Formula & Symmetry & System & Functional & Remark & Result & experiment \\
\hline
CoP & Pnma & - & rSCAN & - & density of states N(E) averaged over approximately E_F ± 0.2 eV 0.478 states/eV per atom & - \\
VWMoSi6 & Fmm2 & - & DFT (r2SCAN) & - & density of states N(E) averaged over approximately E_F ± 0.2 eV 0.316 states/eV per atom & - \\
Sr2SnRuO6 & P4/mmm & - & DFT (PBE) & - & density of states N(E) averaged over approximately E_F ± 0.2 eV 0.315 states/eV per atom; near-E_F spin polarization -63.64 %; highest spin moment of any atom 1.422 Bohr magnetons & - \\
Ta4Nb2N3 & Cm & -1% biaxial strain in the (001) plane & DFT (r2SCAN) & - & density of states N(E) averaged over approximately E_F ± 0.2 eV 0.340 states/eV per atom; mean biaxial stress (tension positive) -4.526 GPa & - \\
TiWCP & No. 160 & - & DFT (r2SCAN) & - & density of states N(E) averaged over approximately E_F ± 0.2 eV 0.505 states/eV per atom; average band velocity magnitude at E_F 4.064 10⁵ m/s & - \\
Hf2VSe6 & - & sheet, both in-plane lattice constants changed by -2.4% & WC & - & density of states N(E) averaged over approximately E_F ± 0.2 eV 0.494 states/eV per atom; near-E_F spin polarization 62.18 %; highest spin moment of any atom 1.058 Bohr magnetons & - \\
Ir2Si & No. 194 & under 20 GPa pressure & DFT (PBEsol) & - & density of states N(E) averaged over approximately E_F ± 0.2 eV 0.441 states/eV per atom & - \\
TaMoS2Se2 & No. 156 & under biaxial strain of -4.5% in the (0001) plane & SCAN & - & density of states N(E) averaged over approximately E_F ± 0.2 eV 0.457 states/eV per atom & - \\
SiC & P-6m2 & - & DFT (PBE) & - & density of states N(E) averaged over approximately E_F ± 0.2 eV 0.285 states/eV per atom; average band velocity magnitude at E_F 10.78 10⁵ m/s; energy per atom referenced to the R3m structure 1305 meV atom⁻¹ & - \\
C15 ThRu2 & - & under biaxial strain of +1% in the (001) plane & WC & doubtful: the average over energy may be far from the value at the Fermi level itself, and can even change the other way & density of states N(E) averaged over approximately E_F ± 0.2 eV 1.223 states/eV per atom & - \\
CoRu3 & No. 187 & same cell size and shape as CoCu3 & rSCAN & - & density of states N(E) averaged over approximately E_F ± 0.2 eV 0.989 states/eV per atom; average band velocity magnitude at E_F 4.584 10⁵ m/s; near-E_F spin polarization -13.34 %; highest spin moment of any atom 1.553 Bohr magnetons & - \\
NiAu & R-3m & -3% biaxial strain in the (0001) plane & optB88-vdW & - & density of states N(E) averaged over approximately E_F ± 0.2 eV 1.179 states/eV per atom; average band velocity magnitude at E_F 3.046 10⁵ m/s; near-E_F spin polarization -63.45 %; highest spin moment of any atom 0.400 Bohr magnetons & - \\
nickel disilicide (NiSi2) & No. 140 & - & DFT (r2SCAN) & - & density of states N(E) averaged over approximately E_F ± 0.2 eV 0.251 states/eV per atom & - \\
BaNiS2 & No. 129 & ε_[110] = +1%, uniaxial & DFT (PBEsol) & - & density of states N(E) averaged over approximately E_F ± 0.2 eV 0.501 states/eV per atom; energy relative to the unstrained structure 0.847 meV atom⁻¹; axial stress under uniaxial loading (tensile positive) 1.409 GPa & - \\
CsMn2P2 & I4/mmm & +1.6% biaxial strain in the (001) plane, other dimensions held & PW91 & - & density of states N(E) averaged over approximately E_F ± 0.2 eV 0.768 states/eV per atom; near-E_F spin polarization -74.01 %; highest spin moment of any atom 1.750 Bohr magnetons; energy relative to the unstrained structure 3.979 meV atom⁻¹; mean biaxial stress (tension positive) 1.865 GPa & unstrained CsMn2P2 (I4/mmm): ordered moment 2.94 μB (for Mn, 3.5 K, neutron powder diffraction) \\
TaSTe & P-6m2 & - & DFT-LDA & - & density of states N(E) averaged over approximately E_F ± 0.2 eV 1.082 states/eV per atom & - \\